{"formula": "Al₅Nb", "sg": "P6₃22, No. 182", "xc": "PET-MAD-S 1.6 (machine-learned potential)", "bulk modulus [GPa]": 108}
{"formula": "B₆N₅P", "sg": "R3, No. 146", "case": "biaxially strained by -1.2% in the (0001) plane", "xc": "GGA-PBEsol", "electron effective mass [m₀]": 0.40}
{"formula": "Co3RhAl4", "sg": "Im-3m", "xc": "GGA-PBE", "isotropic Poisson ratio (VRH)": 0.255, "aggregate compressional wave velocity VP [km s⁻¹]": 7.009, "transverse elastic wave velocity in the polycrystal [km s⁻¹]": 4.018, "Debye temperature (elastic) [K]": 578.1}
{"formula": "HfTiC₂", "sg": "R3̄m, No. 166", "xc": "GGA-PBE", "calculated VBM–CBM gap [eV]": 0.0}
{"formula": "PtTe2", "sg": "P-3m1", "xc": "HSEsol", "calculated VBM–CBM gap [eV]": 0.0, "experiment": "PtTe2 (layered 1T, P-3m1): band gap 0.5 eV (monolayer, scanning tunneling spectroscopy)"}
{"formula": "GeSi₄C₅", "sg": "I4̄m2, No. 119", "xc": "r²SCAN", "calculated VBM–CBM gap [eV]": 1.7}
{"formula": "HfSSe", "sg": "P3m1, No. 156", "case": "(0001) biaxial strain, ε∥ = +3%, ε⊥ = 0", "xc": "LDA", "remark": "without LO-TO splitting", "highest optical phonon frequency at Γ [cm-1]": 284}
{"formula": "BiGaO3", "sg": "R-3c", "xc": "GGA-PBE", "E_form [eV per atom]": -1.4}
{"formula": "MoWSn₂Se₈", "sg": "Imm2, No. 44", "xc": "rev-vdW-DF2", "electronic density of states near the Fermi level (within about 0.4 eV) [states/eV per atom]": 0.320}
{"formula": "Ca2N", "sg": "R-3m", "case": "at 4.5 GPa", "xc": "LDA", "electronic density of states near the Fermi level (within about 0.2 eV) [states/eV per atom]": 0.333, "mean magnitude of the group velocity on the Fermi surface [10⁵ m/s]": 4.155}
{"formula": "Zn₄S₃Te", "sg": "Cm, No. 8", "xc": "PBE0", "calculated minimum direct band gap [eV]": 2.598}
{"formula": "SnZnCs₆S₆", "sg": "Cm, No. 8", "xc": "HSE06@PBE", "calculated VBM–CBM gap [eV]": 3.1}
{"formula": "Ni₂Co₂Fe₃", "sg": "Cm, No. 8", "case": "biaxially strained by +4.5% in the (010) plane", "xc": "GGA-PBEsol", "net spin moment [Bohr magnetons per atom]": 1.8}
{"formula": "NiClI", "case": "sheet, +1.2% in-plane biaxial strain", "xc": "LDA+U", "remark": "doubtful", "largest single-site spin moment (m_max) [Bohr magnetons]": 1.532}
{"formula": "NdMnGa4", "sg": "Cmcm", "xc": "GGA-PBE", "mean atomic volume [Å³ per atom]": 19}
{"formula": "MoWO₆", "sg": "Pm, No. 6", "case": "-1.2% strain applied along the [010] axis", "xc": "PBE0@PBE", "calculated minimum direct band gap [eV]": 4.783}
{"formula": "palladium monoselenide (PdSe)", "sg": "F4̄3m, No. 216", "xc": "SevenNet-l3i5 (machine-learned potential)", "mean atomic volume [Å³ per atom]": 23, "experiment": "PdSe (P42/mbc): volume 19.50 Å³/atom (153 K, diffraction)"}
{"formula": "Mn₄H₅", "sg": "P4̄2m, No. 111", "case": "in the unit cell of Ti₄H₅", "xc": "LDA", "electronic density of states near the Fermi level (within about 0.2 eV) [states/eV per atom]": 0.406, "spin polarization near EF [%]": -38.67, "largest single-site spin moment (m_max) [Bohr magnetons]": 3.125}
{"formula": "Re₃LaSi₂", "sg": "P6/mmm, No. 191", "case": "biaxially strained by +1% in the (0001) plane", "xc": "PET-OMAD-S (machine-learned potential)", "strain energy per atom [meV per atom]": 3.774, "average in-plane normal stress (+ tensile, − compressive) [GPa]": 3.497}
{"formula": "Al3P2As", "sg": "P3m1", "xc": "PBEsol+D3(BJ)", "remark": "without LO-TO splitting", "highest optical phonon frequency at Γ [cm-1]": 447}
{"formula": "sodium lanthanum titanate (NaLaTi₂O₆)", "sg": "P4/mmm, No. 123", "xc": "GGA-PBEsol", "remark": "doubtful", "hole effective mass mh* harmonically averaged over directions [m₀]": 1.220}
{"formula": "Ga₄TeSe₃", "sg": "P3m1, No. 156", "xc": "SevenNet-l3i5+D3(BJ) (machine-learned potential)", "bulk modulus [GPa]": 29}
{"formula": "LiNa₅Te₆", "sg": "P6̄2m, No. 189", "xc": "PET-OMat-S (machine-learned potential)", "mean atomic volume [Å³ per atom]": 32}
{"formula": "Ag₃AsSe₃", "sg": "R3c, No. 161", "case": "biaxially strained by +2.25% in the (0001) plane", "xc": "PBE+D3(BJ)", "calculated VBM–CBM gap [eV]": 0.4}